Ba2OTe in P4/nmm, No. 129, Sb replacing Te, with 25% antimony | DD-RSH-CAM (remark: doubtful: the cells may be in different spin or electronic states, so their differences needn't come from the stated change) | calculated widest gap near the Fermi level: 1.379 eV | calculated gap between filled and empty levels: 0.000 eV | largest spin moment on one atom: 0.541 μB [experiment: Ba2OTe (P4/nmm): optical gap 2.93 eV (for light polarised perpendicular to c, at an unstated temperature, by optical absorption, on a thin flake of a single crystal)]
NaLaC2O6 in Pmc21 | DD-r²SCANH | calculated widest gap near the Fermi level: 8.731 eV | calculated gap between filled and empty levels: 8.731 eV
Cs3ZnH5 in I4/mcm, No. 140, Au replacing Zn, 1/4 substitution | B3LYP | calculated widest gap near the Fermi level: 3.102 eV | calculated gap between filled and empty levels: 0.000 eV | net spin moment of the cell: 1 μB | largest spin moment on one atom: 0.292 μB
MgTiF6 in Fm-3m | HISS | calculated widest gap near the Fermi level: 7.887 eV | calculated gap between filled and empty levels: 7.887 eV
2H delafossite AgAlO2, Pt replacing Al, with 25% platinum | r²SCAN+rVV10 | calculated widest gap near the Fermi level: 0.536 eV | calculated gap between filled and empty levels: 0.000 eV [experiment: undoped AgAlO2 (Pna21): band gap 2.83 eV]
stibnite (Sb2S3), Hg replacing Sb (3-fold site), 1/16 substitution | rVV10 (remark: doubtful: the moment doesn't fit the electron count, so bands are partly filled on this k-mesh) | calculated widest gap near the Fermi level: 1.095 eV | calculated gap between filled and empty levels: 0.000 eV [experiment: undoped Sb2S3 (Pnma): band gap 1.7 eV (0 K)]
Ruddlesden–Popper Sr3Ti2O7 in I4/mmm, No. 139, Pb replacing Sr (12-fold site), 1/12 substitution | DD-r²SCANH | calculated widest gap near the Fermi level: 4.087 eV | calculated gap between filled and empty levels: 4.087 eV [experiment: undoped Sr3Ti2O7 (I4/mmm): band gap 3.14 eV (powder, UV-visible diffuse reflectance)]
thortveitite-type Sc2Ge2O7, vanadium replacing Ge, with 25% vanadium | HSE06 | calculated widest gap near the Fermi level: 2.889 eV | calculated gap between filled and empty levels: 2.889 eV | net spin moment of the cell: 1 μB | largest spin moment on one atom: 0.798 μB